Experiment gives Se2Zr (P-3m1) a smallest direct gap of 1.61 eV. At the r2SCAN level, orthorhombic Se2Zr (Pbca) shows a calculated lowest direct band-gap energy E_dir of 0.952 eV.

According to N12-SX, monoclinic ordered Sn0.5Ge0.5Se2 (C2/m) (biaxially strained by +1.5% in the (100) plane, cell otherwise fixed) has a calculated lowest direct band-gap energy E_dir of 1.051 eV.

At the HSE06 level, tetragonal ordered Ga0.5Al0.5N (P4/mmm) (-3% [100] uniaxial strain) shows a calculated lowest direct band-gap energy E_dir of 3.854 eV.

At the HISS level, trigonal Hf2S3Se5Zr2 (P3m1) (biaxial ε∥ = -1.5%, (0001) plane) shows a calculated lowest direct band-gap energy E_dir of 2.017 eV.

According to PBE0, triclinic Cu4S3Se5Si2Zn2 (P1) ([001]–[100] shear strain: +2.25%) has a calculated lowest direct band-gap energy E_dir of 2.781 eV.

According to HSE06, trigonal PtSe6Sn2 (P-31m) has a calculated lowest direct band-gap energy E_dir of 1.732 eV.

According to HSE06, InGa4P5 (Imm2) (on the lattice of InGa4As5) has a calculated lowest direct band-gap energy E_dir of 1.427 eV.

At the BLYP level, monoclinic HLaS2 (P21/m) shows a calculated lowest direct band-gap energy E_dir of 2.631 eV.